Simulation summary

LaSb₃O₈ (Cm) was studied in TPSS, where its calculated band gap equals 1.6 eV.
Within PET-OMat-S (machine-learned potential), In₅Ga₂P₄As₃ (R3m) (+3% equibiaxial strain in (11-20)) is found to have an energy relative to the unstrained cell of 16.63 meV/atom and a mean in-plane stress, positive in tension of 3.245 GPa.
Mg₂Cd₂SSeTe₂ (Pmm2) (-0.5% equibiaxial strain in (001)) was studied in DFT (PBEsol), where its mean electron mass equals 0.14 electron masses.
M'-type yttrium tantalate (P2/c symmetry prior to optimization) was studied in GW (G₀W₀@PBE), where its calculated smallest direct gap equals 6.170 eV. As measured, YTaO4 (C2/c) has an optical gap of 5.0 eV (single crystal, absorption edge from Tauc plots of polarized transmittance).
Within PBE0@PBE, InAlGa2O6 (R3) is found to have a calculated band gap of 4.7 eV.
rock salt titanium mononitride (Fm-3m) (-1.5% equibiaxial strain in (001)) was studied in DFT (PBE), where its calculated band gap equals 0.0 eV. As measured, unstrained TiN (rock-salt (B1), Fm-3m) has a band gap of 0 eV (a metal, no gap).
PbGe₂SiO₈ (Pmmm) was studied in DFT (PBE), where its density equals 6.620 g/cm³, its mean distance to the nearest neighbour equals 1.902 Å, its lattice constant a equals 2.964 Å, its lattice constant b equals 6.549 Å, its lattice constant c equals 6.571 Å and its mean distance from the Pb site to its 6 nearest neighbours equals 2.088 Å.
GeSi₇ (P3m1) was studied in r2SCAN+rVV10, where its calculated smallest direct gap equals 1.404 eV.
cubic YSn₃ (cell parameters taken from YPb₃) was studied in LDA (VWN) (remark: doubtful), where its density of states within about 0.2 eV of the Fermi level equals 0.528 states/eV per atom and its mean Fermi velocity equals 6.589 10⁵ m/s.
Within DFT (LDA), HfTaSi₄ (F222) is found to have a density of states within about 0.2 eV of the Fermi level of 0.218 states/eV per atom.
Within DFT (PBEsol), Ga₂AsSb (P-4m2) is found to have a volume of 21 Å³ per atom.
β-Cu2P2O7 (C2/m) (+0.5% biaxial strain in the (100) plane) was studied in PBE+U+D3(BJ) (remark: not the ground state), where its calculated band gap equals 1.6 eV.
Mn₂NiAuSb₂ (R3m) (pressurized to 4 GPa) was studied in DFT (LDA), where its density of states within about 0.2 eV of the Fermi level equals 0.357 states/eV per atom, its spin polarisation near the Fermi level equals 0.64 % and its largest spin moment on one atom equals 3.964 μB.
ZrTi₃Si₂Ge₂ (Pm) (+0.8% equibiaxial strain in (010)) was studied in DFT (PBE), where its density of states within about 0.2 eV of the Fermi level equals 0.445 states/eV per atom, its energy relative to the unstrained cell equals 1.549 meV/atom and its mean in-plane stress, positive in tension equals 1.912 GPa.
Within MACE-MPA-0 (machine-learned potential), AgHg₂InSe₄ (Cm) (remark: without LO-TO splitting) is found to have a top optical phonon of 192 cm⁻¹.
Within DFT (r2SCAN), Ta2RuN3 (P-62m) is found to have a volume of 11 Å³ per atom.
Within SevenNet-l3i5 (machine-learned potential), W₂GeSi₃ (Pm) is found to have a lowest optical phonon at the zone centre (negative if imaginary) of 65.72 cm⁻¹.
TiO₂ (titania) (Fm-3m) (cell parameters taken from ZrO₂) was studied in SCAN, where its hole mass (harmonic mean over directions) equals 0.585 m_e. In the lab, unstrained TiO2 (anatase, I41/amd) shows a hole mass of 0.8 m_e.
Within rSCAN, YGaAl2N4 (P3m1) is found to have a hole mass (harmonic mean over directions) of 0.806 m_e.
Within PET-OMat-S (machine-learned potential), AlBNP (P3m1) (-1% equibiaxial strain in (0001)) is found to have an energy relative to the unstrained cell of 2.860 meV/atom and a mean in-plane stress, positive in tension of -4.092 GPa.
Hf₂Sn₂S₇Se (Cm) was studied in DFT (r2SCAN), where its lattice constant a equals 12.83 Å, its lattice constant b equals 7.358 Å, its lattice constant c equals 7.362 Å, its density equals 5.209 g/cm³, its mean distance to the nearest neighbour equals 2.553 Å and its β of the conventional cell equals 124.5 °.
BaCaSn₂O₆ (P4/mmm) was studied in PET-OMat-S (machine-learned potential), where its volume equals 14 Å³ per atom.
Within DFT (r2SCAN), an ultrathin sheet of In₂SeS (remark: doubtful) is found to have an ionization potential of 6.5 eV.
rock salt titanium monocarbide (Fm-3m) (pressurized to 2 GPa) was studied in GFN1-xTB (tight binding), where its volume equals 10 Å³ per atom. In the lab, TiC (Fm-3m) at ambient pressure shows a volume of 10.13 Å³/atom (diffraction).